DFT results

Ti4Sn14IrNbO40 [P-1] | r2SCANh | net magnetic moment 0.00 μB per atom
YO [Fm-3m] | r2SCAN | density 6.32 g/cm³ | cohesive energy 6.47 eV/atom | states at Fermi level 0.391 per eV per atom
Bi2Te3-type In2Te3 | r2SCAN+rVV10 | net magnetic moment 0.00 μB per atom
HgIn2Se2S2 [F-43m] | QSGW with the vertex | band gap by QSGW with the vertex 0.96 eV | least direct gap by QSGW with the vertex 1.15 eV
CsDyMgSe3 [Cmcm] | HSE06 (remark: 4f levels left out) | calculated least direct gap 3.34 eV | calculated band gap with spin-orbit coupling 3.14 eV
RhGeTe [P21/c] | r2SCAN+rVV10 | density 8.44 g/cm³ | energy above competing phases -56 meV/atom | cohesive energy 4.66 eV/atom
Y8BiMn7O24 [P-1] | r2SCAN+U | volume 11.8 Å³ per atom
LaCu16Zn7AlGe7S32 [Cm] | B3LYP | net magnetic moment 0.00 μB per atom
HgMnTeO6 [Pna21] | r2SCAN | calculated band gap 1.65 eV
NiSeO4 [Cmcm] | r2SCAN+U | volume 11.7 Å³ per atom [experiment: volume 11.58 Å³/atom (diffraction)]
half-Heusler ScRhTe, (110) surface plane | r2SCAN+rVV10 | ionization potential 3.64 eV
GaVCl3 [R3c] | r2SCAN+rVV10 | largest atomic moment 2.43 μB | magnetisation 0.00 T | lead of parallel spins over the best other order -24 meV per magnetic atom
Sr5V3O13 [P6_3/m] | r2SCANh | formation energy -3.04 eV per atom
Mg4As2O [R-3] | r2SCAN+rVV10 | formation energy -1.22 eV per atom
IrPt4Cu9Ga2 [Cmmm] | HSE06 | calculated band gap 0.00 eV
Pr2OBr2 [P-4m2] | rev-vdW-DF2 | volume 23.9 Å³ per atom
ZrTe2O8 [C2/c] | r2SCAN | shear modulus 51 GPa | Young's modulus 128 GPa
Mg4W3TeO16 [P2], (100) surface plane | r2SCAN | surface energy 2.94 J/m²
Mg11GaSe8S4 [P1], (010) surface plane | r2SCAN | surface energy 0.53 J/m²
YPd4Cu6Au2 [Immm], (101) surface plane | r2SCAN | surface energy 1.51 J/m²
Na3Cd2SbO6 [C2/c] | r2SCAN | shear modulus 49 GPa | Young's modulus 126 GPa
Zn2ScTi2TaO10 [Pbcm] | r2SCANh | calculated band gap 3.86 eV
GdGa15As16 [I-43m], (310) surface plane | r2SCAN | surface energy 0.92 J/m²
WZnB [Cmcm] | r2SCAN | volume 11.7 Å³ per atom